Computed values

stannite Cu2CdGeSe4 / r²SCAN / lowest photon energy hν with α ≥ 10 μm⁻¹ 1.312 eV / 589 nm reflectivity 25.33 % / refractive index at 589 nm 2.690 / extinction coefficient k at 589 nm 0.891 / refractive index at 193 nm 2.114 / extinction coefficient k at 193 nm 1.762
Bi3S4 (R-3m), +1.6% biaxial strain in the (0001) plane / r2SCAN+D3(BJ) / DOS within ~0.2 eV of E_F 0.332 states/eV per atom / E_strained − E_unstrained 3.951 meV/atom / average in-plane stress (tensile positive) 1.565 GPa
Fe4CoPd3 (P4/mmm, No. 123) / PET-OMat-S (machine-learned potential) / frequency of the lowest Γ-point optical mode (negative values denote imaginary frequencies) 66.34 1/cm
NbPdSi (Pnma, No. 62), +1% axial strain in the [100] direction / PBEsol / average volume per atom 14.9 A^3/atom
TaMnPd2 (I4/mmm, No. 139) / PET-OMat-S (machine-learned potential) (remark: not the ground state) / bulk modulus 134 GPa
Ba2RuCdN (P4/mmm, No. 123), lattice fixed to that of Ba2RuZnN / HSE06 / calculated band-gap energy 0.00 eV
Hf3ZrC2 (Pm, No. 6), -1% axial strain in the [010] direction / PBEsol / average volume per atom 16.0 A^3/atom
TaAs2 (C2/m, No. 12), -2% (001) biaxial strain / MS-B86bl / E_strained − E_unstrained 14.74 meV/atom / average in-plane stress (tensile positive) -6.616 GPa
Al13C2 (R-3m, No. 166) / PET-MAD-S 1.6 (machine-learned potential) / frequency of the lowest Γ-point optical mode (negative values denote imaginary frequencies) 81.17 1/cm
Ti2CoN2 (I4/mmm), on the lattice of Hf2CoN2 / r²SCAN / calculated band-gap energy 0.00 eV
IrTaO4 (P2/c, No. 13) / HSE06 / average electron effective mass 0.66 m0
TeO2 (Ima2) / Hartree-Fock / calculated direct band gap 10.83 eV [measured: TeO2 (alpha-TeO2 (paratellurite), P41212): smallest direct gap 3.79 eV (powder, diffuse reflectance spectroscopy)]
C11b MoGe2, +1.6% axial strain in the [110] direction / HSE06 / calculated band-gap energy 0.00 eV [measured: unstrained MoGe2 (phase not stated): band gap 0 eV (metallic, no gap)]
InCu7O4 (C2/m, No. 12) / GW (G0W0 from PBEsol) / calculated band-gap energy 0.48 eV
Ba6Tc2N6O (R-3) / PBEsol / bulk modulus 57 GPa
Mo3Rh4Ni (Cmm2, No. 35) / PBEsol / E_form -0.07 eV per atom
C5H5ClIN (P21/m, No. 11), -2.25% axial strain in the [001] direction / BLYP+D3(BJ) / calculated direct band gap 1.868 eV
NbMoW5 (Cm, No. 8), +3% (001) biaxial strain / WC / DOS within ~0.2 eV of E_F 0.433 states/eV per atom
Fe3Pd5 (P4/mmm), -1.6% uniaxial strain along [100] / PBEsol / average volume per atom 13.5 A^3/atom
wolframite-type MgWO4 (P2/c, No. 13), +0.5% (001) biaxial strain / r²SCAN (remark: doubtful) / direction-averaged hole mass m_h (harmonic mean) 2.512 m0
Au2CuIn4 (C2/m, No. 12), at p = 1 GPa / SG4 / DOS within ~0.2 eV of E_F 0.359 states/eV per atom
AuAsSe4 (C2/c, No. 15) / HSE06 / mean first-shell distance at the Se site 2.358 Å
NaScBi2O6 (R3, No. 146) / WC / average electron effective mass 0.53 m0
CrMn2Al5 (I4/mmm) / HSE06 / magnetization M 1.26 Bohr magnetons per atom